Simulation summary

Q: What does an optimally tuned hybrid with spin-orbit coupling give for Sb3AsO6 in P-1?
A: The computed energy gap is 3.8 eV.

Q: What does DFT-HSE06 give for RaInPbH in Pmn21?
A: The computed energy gap is 0.3 eV.

Q: What does DFT-HSE06 give for CsF3 in No. 205?
A: The computed energy gap is 4.5 eV.

Task: estimate the DFT-HSE06 result for CClTa in No. 59.
Answer: computed energy gap 0.0 eV

Task: estimate the DFT-HSE06 result for AlLiMgSe3 in No. 8.
Answer: computed energy gap 3.1 eV

Task: estimate the DFT-r2SCAN result for LiTaB4 in P6/mmm.
Answer: computed energy gap 0.0 eV

Task: estimate the DFT-HSE06 result for Cs2Te3 in No. 36.
Answer: computed energy gap 1.2 eV

Q: What does DFT-HSE06 give for Ag2GaISe2 in No. 9?
A: The computed energy gap is 1.6 eV.

Task: estimate the DD-r2SCANH with spin-orbit coupling result for B2O6SnZr in No. 148.
Answer: computed energy gap 5.4 eV

Task: estimate the DFT-r2SCAN result for GeHf in No. 225.
Answer: computed energy gap 0.0 eV
When GeHf (Pnma) is measured, the band gap is 0 eV (metallic, no gap).

Q: What does DD-r2SCANH with spin-orbit coupling give for BrCsI2 in No. 160?
A: The computed energy gap is 3.2 eV.

Q: What does DFT-HSE06 give for GeLi2Te4Zn in No. 82?
A: The computed energy gap is 1.7 eV.